Crystal, Symmetry, System, Functional, Remark, Result, experiment
Al3InAg4K8As8, "P222, No. 16", temperature: 300, r2SCAN+rVV10, -, "lattice contribution to the thermal conductivity at 300 K, maximized over direction (Boltzmann equation, r2SCAN functional) 1.05 W/m·K; isotopically pure average lattice thermal conductivity at 300 K (r2SCAN, BTE) 0.79 W/m·K; 4-phonon to total scattering rate ratio for heat-carrying modes (phonon BTE, r2SCAN, 300 K) 12.0 %; MFP below which phonons contribute 50% of κ_lat at 300 K (r²SCAN, BTE) 22.4 nm; phononic thermal conductivity κ_ph parallel to the crystallographic a axis at 300 K from the BTE at the r2SCAN level 0.74 W/m·K; b-axis lattice thermal conductivity at 300 K from the Boltzmann transport equation with r2SCAN 0.57 W/m·K", -
antifluorite magnesium stannide, -, -, HSE, without spin-orbit coupling, calculated VBM–CBM gap 0.21 eV, band gap 0.36 eV
MgBiY3Se3, "Pm-3m, No. 221", -, r2SCAN+rVV10, -, shear modulus 35 GPa; Young's modulus 89 GPa, -
SnPt2Zn2O8, "Cmc2_1, No. 36", -, Boltzmann equation in r2SCAN, -, "r2SCAN BTE coherent share of κ_lat at 300 K 3.01 %; ratio of the largest to the smallest principal lattice thermal conductivity at 300 K calculated with r2SCAN 2.9; minimum over directions of the r2SCAN lattice thermal conductivity (LTC) at 300 K 5.20 W/m·K; mean phonon Γ/ω (r2SCAN, 300 K) 1.1 %; Tr(κ_L)/3 at 300 K from DFT (r2SCAN) and the Boltzmann transport equation 10.68 W/m·K", -
BiHfSbO4S, P21/c, -, "r2SCAN+rVV10, without spin-orbit coupling, over all directions", -, CBM effective mass 0.33 m_0, -
vanadium monoxide, "Cmcm, No. 63", -, r2SCAN+U, -, ΔE_f -2.09 eV per atom, "VO (face-centred cubic, Fm-3m): formation enthalpy -431.8 kJ/mol (298 K)"
Zn2Nb, "P6_3/mmc, No. 194", -, r²SCAN, -, magnetization M 0.00 μB per atom, -
HgTe6, "C2, No. 5", "temperature: 300, bands: hse06, carriers: holes, doping: 19", r2SCAN's bands fitted to HSE06's (with spin-orbit coupling), -, E_g used (HSE06+SOC) 0.98 eV, -
molybdenum tetraboride, "Immm, No. 71", -, r²SCAN, -, shear modulus 254 GPa; Young's modulus 588 GPa, -
demicheleite-(I) (bismuth sulfide iodide), "Pnma, No. 62", -, HSE, -, calculated VBM–CBM gap 2.56 eV, band gap 1.56 eV (experimental value quoted from Springer Materials)
SnAu6Ge3Si6P12 (11-20), "R3m, No. 160", -, r²SCAN, perhaps lowered by a distortion, surface energy σ 1.03 J/m2, -
ScAlB2O6, "R-3, No. 148", -, r²SCAN, -, volumetric mass density 3.53 g/cc; E_hull (compound itself excluded from the hull) 2 meV atom⁻¹; cohesive energy 6.82 eV per atom, -